ordered HgSe₀.₂Te₀.₈ [Imm2, #44] / r2SCAN0 / calculated lowest direct band-gap energy E_dir 0.368 eV
Ca₆SiGeO₂ [Fm-3m, #225] / SCAN0 / calculated energy gap 1.18 eV [measured: Ca6SiGeO2 (alloy, Pnma): band gap 0.84 eV (diffuse reflectance)]
rock-salt NaBr, uniaxial ε_[110] = +2%, ε⊥ = 0 / rSCAN / calculated energy gap 4.73 eV [measured: unstrained NaBr (rock-salt, Fm-3m): band gap 7.5 eV (approximate)]
Sc₃Pd₂Mg₃Si [P-62m, #189] / PBEsol / cell volume per atom 18.8 Å3/atom
Zn₂PbSeS₃ [Cm, #8] / PBEsol / incompressibility 35 GPa
TiIrZnAl [F-43m, #216] / r2SCAN / electron effective mass 1.28 m_e
MgLa2FeS6 [R-3] / PBEsol / formation energy -1.43 eV/atom
GdIr₂Si₂ [I4/mmm, #139], +2% isotropic strain within the (001) plane / PBEsol / cell volume per atom 16.7 Å3/atom